## Ga3Al3PAs5 [P1], neutral Ga vacancy (site 2 of 3), 24-atom cell
HSE12 results
remark: doubtful: the moment doesn't fit the electron count, so bands are partly filled on this k-mesh
computed largest Eg near the Fermi energy: 0.971 eV
computed HOMO-LUMO energy gap ΔEHL: 0.000 eV
total spin moment ms of the cell: 1.5 μ_B
maximum atom-resolved spin moment: 0.347 μ_B

## SrLaAgS2Te [Cmcm]
r2SCANh results
computed largest Eg near the Fermi energy: 1.966 eV
computed HOMO-LUMO energy gap ΔEHL: 1.966 eV

## hexagonal Bi2Ge3O9 [P63/m, #176], iron at the germanium position, sublattice concentration 1/6
DFT-PBEsol results
remark: doubtful
computed largest Eg near the Fermi energy: 0.554 eV

## YF3 [P-3c1], In substituting for Y, 1 in 6
ωB97X results
computed largest Eg near the Fermi energy: 12.62 eV
computed HOMO-LUMO energy gap ΔEHL: 12.62 eV

## wurtzite aluminum nitride [P63mc, #186], chromium at the aluminum position, sublattice concentration 1/36
r2SCAN+rVV10 results
computed largest Eg near the Fermi energy: 1.479 eV
computed HOMO-LUMO energy gap ΔEHL: 0.000 eV
measured: undoped AlN (2H, P63mc): band gap = 6.2 eV (direct)

## monoclinic SnFBr [P21/m, #11], chlorine at the fluorine position, sublattice concentration 1/12
PBEsol0 results
computed largest Eg near the Fermi energy: 4.063 eV
computed HOMO-LUMO energy gap ΔEHL: 4.063 eV

## rhombohedral Ge3Si [R3m, #160]
DFT-HSE06 results
computed largest Eg near the Fermi energy: 1.047 eV
computed HOMO-LUMO energy gap ΔEHL: 1.047 eV

## orthorhombic InGa5Al2N8 [C222, #21], neutral gallium vacancy (site 2 of 3), 32-atom supercell
DFT-HSE06 results
computed largest Eg near the Fermi energy: 1.072 eV
computed HOMO-LUMO energy gap ΔEHL: 1.072 eV
total spin moment ms of the cell: 3 μ_B
maximum atom-resolved spin moment: 0.645 μ_B

## orthorhombic RbH3O2 [Cmc21, #36], sodium at the rubidium position, sublattice concentration 1/6
GW (G₀W₀@HSE06) results
computed largest Eg near the Fermi energy: 7.350 eV
computed HOMO-LUMO energy gap ΔEHL: 7.350 eV

## monoclinic WSSe [Pm, #6]
DFT (LDA) results
computed largest Eg near the Fermi energy: 0.876 eV
computed HOMO-LUMO energy gap ΔEHL: 0.876 eV
measured: WSSe (P3m1): optical gap = 1.89 eV (film, 1 layer, 4 K, reflectance contrast and photoluminescence)

## monoclinic TlInTiF6 [Cm, #8], sulfur at the fluorine position (site 3 of 4), sublattice concentration 1/24
DFT-r2SCAN results
remark: doubtful
computed largest Eg near the Fermi energy: 0.778 eV

## RbSO2H [C2/m]
DFT-HSE06 results
computed largest Eg near the Fermi energy: 4.691 eV
computed HOMO-LUMO energy gap ΔEHL: 4.691 eV

## rhombohedral In5Ga3P8 [R3m, #160]
DFT-HSE06 results
computed largest Eg near the Fermi energy: 1.418 eV
computed HOMO-LUMO energy gap ΔEHL: 1.418 eV

## Tl2Pb2Se3 [P-1], In substituting for Pb, 1 in 8
DFT-HSE06 results
remark: doubtful: the moment doesn't fit the electron count, so bands are partly filled on this k-mesh
computed largest Eg near the Fermi energy: 0.344 eV
computed HOMO-LUMO energy gap ΔEHL: 0.000 eV
total spin moment ms of the cell: 0.750 μ_B
maximum atom-resolved spin moment: 0.162 μ_B

## monoclinic YInGeS4 [P21, #4]
HISS results
computed largest Eg near the Fermi energy: 2.709 eV
computed HOMO-LUMO energy gap ΔEHL: 2.709 eV

## tetragonal BeZn3Te4 [I-42m, #121], bismuth at the tellurium position, sublattice concentration 1/16
DFT-r2SCAN results
computed largest Eg near the Fermi energy: 1.778 eV
computed HOMO-LUMO energy gap ΔEHL: 0.000 eV